DFT results

We ran PET-MAD-S 1.6 (machine-learned potential) on ordered Mg$_{0.2}$Cd$_{0.4}$Zn$_{0.4}$Se in R3m, #160 and found that its compression modulus is 52 GPa.
When ordered Al$_{0.25}$Ga$_{0.75}$OF in P-6m2, #187 is calculated with DFT (LDA), the formation energy from the elements is -2.7 eV atom⁻¹.
When ordered CuIn$_{0.5}$Ga$_{0.5}$Te$_2$ in I-4, #82 (at a pressure of 8 GPa) is calculated with HSEsol, the theoretical bandgap energy is 1.6 eV. In the lab, CuIn0.5Ga0.5Te2 (alloy, I-42d) shows a band gap of 1.27 eV (film, optical absorption).
When HfSi$_2$GeO$_8$ in Cmm2, #35 is calculated with DSH, the theoretical bandgap energy is 6.1 eV.